DFT results

According to r²SCAN, orthorhombic CrO3 (Ama2, No. 40) has a density of 2.82 g/cm³, an energy above competing phases of 38 meV/atom and a cohesive energy of 4.64 eV/atom. As measured, it has a density of 2.74 g/cm³ and a cohesive energy of 1733.6 kJ/mol (standard enthalpy of atomisation at 298 K).
At the r²SCAN level, a (012) slab of orthorhombic NiSiW (Pnma, No. 62) (no spin) shows a surface energy of 2.45 J/m².
At the band alignment (HSE06, as a correction to r2SCAN+rVV10) level, a (10-10) slab of γ-In2Se3 (remark: a learned potential puts a cut that couldn't be used 0.12 J/m² lower) shows a limiting barrier from CdTe by HSE06 of -0.20 eV, a barrier for holes from CdTe by HSE06 at the most stable face of 0.59 eV and a barrier for electrons from CdTe by HSE06 at the most stable face of -0.20 eV.
At the r2SCANh level, Ga15AlAs12P4 (R3m) shows a volume of 22.0 Å³ per atom.
At the r²SCAN level, hexagonal BiNSr3 (P63/mmc, No. 194) shows an energy of formation of -1.06 eV per atom.
At the r²SCAN level, Ca2GeS4 (Pnma) shows an energy of formation of -1.61 eV per atom.
According to HSE, monoclinic CuNbO3 (C2/m, No. 12) has a theoretical least direct gap of 2.25 eV and a theoretical band gap with spin-orbit coupling of 2.20 eV. In the lab, CuNbO3 (C2/m) shows a smallest direct gap of 2.09 eV (powder, diffuse reflectance) and a band gap of 2.0 eV (approximate value).
According to r²SCAN, a (001) slab of tetragonal Al4Cu15Zn (P4/mmm, No. 123) has a surface energy of 1.59 J/m².
According to HSE, orthorhombic Na2O4U (Pbam, No. 55) has a theoretical band gap of 3.84 eV.
At the r²SCAN level, rhombohedral Mg3Pd3Zn2 (R3m, No. 160) shows a net moment of 0.00 μB per atom.
According to r²SCAN, orthorhombic Au3Pd2Sr3 (Cmcm, No. 63) has a volume of 25.9 Å³ per atom.
At the HSE level, DyWB4 (Pbam) shows an energy of formation of -0.65 eV per atom.
According to r2SCAN+rVV10, Y3SiN2 (P63/mmc) has a volume of 17.4 Å³ per atom.
According to HSE, tetragonal PbS2 (I4/mcm, No. 140) has a theoretical band gap of 0.45 eV.
At the r2SCAN+rVV10 level, rhombohedral Ag3Bi2Cs3 (R-3m, No. 166) shows a density of 6.34 g/cm³, an energy above competing phases of 15 meV/atom and a cohesive energy of 2.45 eV/atom.
At the r2SCAN+rVV10 level, the (103) surface of AgCuHgGeS4 (I-4) shows a surface energy of 0.55 J/m².